crystal, symmetry, system, measured, theory, remark, result
low-density a-InGaZnO4 (ρ = 5.24 g/cm³), -, "O atom (bonded to 1 In, 1 Ga and 1 Zn; 2.75 Å from the defect) at an O vacancy holding one H (charge -1; as H on metal; the missing O was bonded to 1 In, 1 Ga and 1 Zn; nearest metals Ga at 1.8 Å, Zn at 2.1 Å, In at 2.3 Å, Zn at 2.9 Å and Zn at 3.2 Å)", -, r²SCAN, "not checked against measurements; a learned potential made the glass; it may ionize in a larger cell; metals trap two of the electrons, and in HSE06 such forms are almost never as stable as charge +1; without the cell's charged background, about 0.2 eV higher per unit of positive charge; with the core hole its sign may differ", O 1s BE shift (initial state only) vs. mean O BE of the defect-free film -0.27 eV; initial-state O 1s core-level shift (CLS) from the same atom's binding energy in the pristine structure 0.14 eV
NTi, "Fm-3m, No. 225", "free-standing 0.64 nm thick (100) film, 3 atomic layers, with 5.6 H atoms/nm² adsorbed in an ordered layer on the top face", -, r²SCAN, not checked against measurements; the adsorbed layer is unstable against desorbing as molecules, "energy of adsorption per hydrogen atom from 1/2 H2, negative when bound, neglecting zero-point vibrations 0.31 eV"
reaction Ru(dmbd)* → Ru(CH3C(CH)C(CH2)CH3)* + H* on Ru(10-11), -, "dmbd: 2,3-dimethylbutadiene", -, r2SCAN+rVV10//rev-vdW-DF2, the same calculation in rev-vdW-DF2 missed its lab check, activation energy from the adsorbed reactant 0.46 eV
low-cristobalite SiO2 (101) facet terminated by single silanols at 4.9/nm², -, "Al atom (in C9H23Al2O2; bonded to 2 O and C, and to O of the surface) of the adsorbed product of the step O-SiMe3* + [AlMe2(OiPr)]2 → O-Al2Me3(OiPr)2* + SiMe4 (earlier: SiMe3(NMe2) binds at O-H and loses NMe2 as HNMe2), coverage 0.61 per nm²", -, r2SCAN ΔSCF on r2SCAN+rVV10 geometries, "its lab check passed, but had no case like this; its calibration, in a metal, may not carry over; the product may have lower forms", Al 2p3/2 XPS binding energy referred to the vacuum level of the surface before adsorption and calibrated to a single measured peak 79.50 eV
reaction Cu(iPr-amd)* + O* → Cu(CH3CH(CH3)NC(CH3)NC(CH3)CH3)* + OH* on Cu(111), -, "iPr-amd: N,N'-diisopropylacetamidinate", -, harmonic transition-state theory on r2SCAN+rVV10//rev-vdW-DF2, the same calculation in rev-vdW-DF2 missed its lab check on barriers, "lg(kf/s⁻¹) at 200 °C, site-normalised, unit coverages 5.7; lg(kf/s⁻¹) at 300 °C, site-normalised, unit coverages 7.1; lg(kf/s⁻¹) at 400 °C, site-normalised, unit coverages 8.1; log10 of the reverse rate coefficient in s⁻¹ per surface site at 300 °C, for unit coverages of the reacting species 0.3"
4H-CSi, -, "Y_{Si} center, 4H polytype, charge 0, spin 1/2, on the quasi-cubic site of Si, about Cs symmetry, nucleus: C with 4 Si at 1.86 to 1.90 Å, 2.72 Å from the atom with the most spin, mean of 2 alike", -, r2SCAN on HSE06 geometries, in a test radical the isotropic part was over 25% off the all-electron value, "¹³C isotropic hyperfine parameter a_iso 16.3 MHz; dipolar part of the ¹³C hyperfine interaction, (A∥ − A_iso)/2 6.92 MHz"
W substituting for Co at the Σ11 (113)[1-10] symmetric tilt grain boundary in fluorite CoSi2, -, 1.07 solute atoms per nm², -, GGA-PBEsol, not checked against measurements, segregation energy from the same sort of site in bulk CoSi2 (negative if bound) at the most stable site -1.72 eV
OZn, -, "v_{O}-v_{O} pair, charge +2", -, r²SCAN, the vacancy's electrons may be shared out unevenly, Bader charge on a single Zn atom at 3.0 Å from the defect centre 1.22 e; Bader charge on a single Zn atom at 3.4 Å from the defect centre 1.08 e; average Bader charge of 2 O atoms 3.5 Å from the defect center -1.26 e; Bader charge on a single Zn atom at 3.9 Å from the defect centre 1.21 e; average Bader charge of 3 O atoms 4.2 Å from the defect center -1.26 e
a free-standing (101) film of 8 cation layers cut from polar orthorhombic (Pca21) HfO2, -, "polar axis c, with 1 HCl taken up on each face per 36 Å² cell", -, PBEsol on r2SCAN+rVV10 geometries, not checked against measurements; includes the effect of the field from its faces' net charge; it may have no barrier to the lower form; only metastable, "slab energy in excess of the bulk crystal and free HCl at 0 K, divided by the total area of both surfaces 0.814 J m-2; E_rel w.r.t. monoclinic P21/c bulk and HCl(g) at 0 K 291.3 meV per cation; adsorption energy per HCl relative to the bare film (negative if favorable) -2.625 eV"
Ga2O3, "C2/m, No. 12", "β-gallia-type structure, axes b < c < a, β = 104°, in tension along [010], other stresses relaxed", -, RPBE, -, Cauchy stress at 1% tensile strain 2.24 GPa; Cauchy stress at 2.5% tensile strain 5.31 GPa; Cauchy stress at 5% tensile strain 9.66 GPa; Cauchy stress at 7.5% tensile strain 13.1 GPa
AlMe2(OiPr) adsorbed on bare Mo(110), -, "coverage 0.89 per nm², intact", -, r2SCAN+rVV10, "at best metastable, as a reacted form is lower in r2SCAN+rVV10", "shortest interfacial Al-Mo bond, adsorbate Al to substrate Mo 2.66 Å; shortest interfacial C-Mo bond, adsorbate C to substrate Mo 2.42 Å; shortest interfacial O-Mo bond, adsorbate O to substrate Mo 2.22 Å; shortest interfacial H-Mo bond, adsorbate H to substrate Mo 2.15 Å; largest change in d(Al–O) from the free to the adsorbed molecule 0.188 Å; largest change in d(Al–C) from the free to the adsorbed molecule 0.133 Å"
AlH2(CH3)* → AlH(CH3)* + H* on Al/Sc-terminated Al3Sc(111), -, -, -, optB88-vdW//rev-vdW-DF2, the same calculation in rev-vdW-DF2 missed its lab check, activation energy from the adsorbed reactant 0.01 eV; apparent activation energy relative to the gas-phase reactant -1.91 eV
Si–O bond cleavage in Si(OSiH3)2F-OSiH3 (SiO2 cluster model) by HF2⁻ and NH4⁺ in aqueous solution, -, "3 further explicit waters, etchant at 1 mol/L, its parts already together, associative path", -, PBE0-D3(BJ)/SMD//B3LYP-D4, this method missed its lab check; the change with temperature is unreliable, base-10 logarithm of the per-bond Eyring rate in s⁻¹ at 80 °C and a pre-associated etchant concentration of 1 mol L⁻¹ 2.2
AlNi, "Pm-3m, No. 221", "free-standing 1.21 nm thick (110) film, 6 atomic layers, with 8.6 F atoms/nm² adsorbed in an ordered layer on the top face, 300 K, current along [1-10]", -, PBEsol on rescaled r2SCAN geometries, not checked against measurements, ballistic conductance per unit width 14.4 G₀/nm; area-normalized ballistic conductance 0.918 ×10¹⁵ S/m²; bulk-normalized ballistic conductance per area 0.890; σ/σ_bulk in the constant relaxation time approximation with τ = τ_bulk 0.681; fraction of the adsorbate-free film's ballistic conductance along the same lattice direction 1.03
Ni2Si, "Pnma, No. 62", -, formation enthalpy -141 kJ/mol (thermochemical value of Oelsen and Samson-Himmelstjerna), RPBE on rescaled r2SCAN geometries, -, enthalpy of formation -0.52 eV per atom
a vacancy of Li at the 180° domain wall on (11-20) in R3c LiNbO3, -, "the Y wall, charge -1, defect at (0.25, 0.25, 0.25) of the non-polar parent's rhombohedral cell, one defect per 82 Å² of wall", -, r2SCAN+rVV10, "not checked against measurements; uncorrected for its images' field, which can attract the wall", "binding energy of the defect to the domain wall, positive for attraction 0.107 eV; abs(E_domain 1 − E_domain 2) of the defect 0.001 eV"
gaseous Mo(HCOO)(OH)Br2, -, -, -, r2SCAN-D4//ωB97X-D3(BJ), "the singlet is spin-contaminated, so the true gap may be twice this", singlet energy relative to the triplet 42.7 kJ mol⁻¹
bulk ZrF4 crystal, C2/c, etch reaction ZrF4(s) + 4 CF3COOH(g) → Zr(CF3COO)4(g) + 4 HF(g), -, HSE06-D3(BJ)//r2SCAN+rVV10, only r2SCAN+rVV10 has a lab check's verdict, energy change of the overall reaction per etched atom 3.18 eV
F-Si(110) surface with each top Si atom singly terminated, -, "etch step (*Si)SiF3 + HF(g) → *SiH + SiF4(g) (HF breaking the last Si-Si back bond; once the site has reacted with 2 F2), 1.25 nm² cell", -, r2SCAN+rVV10, -, "zero-point energy correction to the barrier relative to the adsorbed reactant -0.08 eV; ZPE(TS) − ZPE(separated reactants) -0.03 eV; change in zero-point energy upon adsorption, before reaction 0.05 eV"
"AlEt3 adsorbed on hydroxylated anatase TiO2(001), with 4.7 terminal OH per nm²", -, "coverage 0.78 per nm², intact", -, RPBE-D3//r2SCAN+rVV10, "not checked against measurements; the real surface's reconstruction is left out; counts from the monomer, though the vapour can be largely dimers", Ead (negative values indicate attraction to the surface) -1.32 eV
TiI4 on am-Al2O3 with a surface OH concentration of 7.2×10¹⁴ cm⁻², -, "coverage 0.90 per nm², intact", -, HSE06-D3//r2SCAN+rVV10, "not checked against measurements; partly dissociated, with a bond stretched by over 18%; one small patch, and a learned potential made the glass; the surface is metastable, as it has a lower form; a bond of the surface opens", Ead (negative values indicate attraction to the surface) -2.22 eV
saddle point of the gas-phase Si(CH3)3(OCH3) + SiH(NH2)3 → SiH(CH3)3 + Si(NH2)3(OCH3) reaction, -, singlet path; second reactant: a molecular model of a hydride on nitride; surface modeled: silicon nitride, -, ωB97X-D3(BJ), -, forming Si–O bond length 1.75 Å; Mayer bond order of the incipient Si···O bond 0.75
the reaction Ta(NH)I* → Ta(HI)N* on N-terminated ε-TaN(10-11), -, -, -, harmonic transition-state theory on optB88-vdW//rev-vdW-DF2, "the same calculation in rev-vdW-DF2 missed its lab check on barriers; only an estimate, as no saddle converged", lg(k_fwd/s⁻¹) at 200 °C -13.2; lg(k_fwd/s⁻¹) at 300 °C -8.5; lg(k_fwd/s⁻¹) at 400 °C -5.2; lg(k_rev/s⁻¹) at 300 °C 8.1
aqueous C2H6NO2⁺, -, "singlet, protonated at amine N and carboxyl O; ligand, in any protonation state: glycinate", -, ωB97M-V/SMD//B3LYP-D4 with no outer waters, -, HOMO energy -11.314 eV; LUMO level (possibly a diffuse orbital) 0.836 eV; continuum solvation free energy ΔG_solv -334.3 kJ mol⁻¹; dipole moment (origin at the center of mass) 8.38 D
gaseous ZrF4(NH3)⁻, -, "doublet, anion of: amminetetrafluorozirconium", -, ωB97X-D3(BJ), the ion is at best metastable, highest Hirshfeld spin population among the fluorine atoms 0.03; Hirshfeld spin population of the ammine ligand 0.10
amorphous Ga-Zn oxide (Ga:Zn = 1:2), -, "O atom (bonded to 1 Ga and 3 Zn at 1.92 to 2.39 Å), defect-free, quenched sample 1", -, r2SCAN with semicore states, such values missed their lab check; a learned potential made the glass, oxygen-17 quadrupolar coupling C_Q -3.03 MHz